First-principles data

## marcasite-type chromium diantimonide
optB88-vdW results
remark: in its own antiferromagnetic order
net magnetization: 0.0 Bohr magnetons per atom
expt.: CrSb2 (I4/mcm): saturation moment per atom 0.4 μB (saturation moment)

## YMnO3 (P63cm)
PBE+D3 results
remark: in its own antiferromagnetic order
net magnetization: 0.0 Bohr magnetons per atom
expt.: YMnO3 (hexagonal, P63cm): saturation moment per atom 0.04 μB (in a saturating field, average per Mn over oxygen-deficient strained film on Al2O3 with coexisting ferromagnetic and antiferromagnetic regions, SQUID magnetometry)

## ferberite (FeWO4) (P2/c)
PBE+D3 results
remark: D3 may have made this false; in its own antiferromagnetic order
net magnetization: 0.0 Bohr magnetons per atom

## full-Heusler FeCo2Si
B3LYP results
net magnetization: 1.5 Bohr magnetons per atom
expt.: saturation moment per atom 1.48 μB (full Heusler)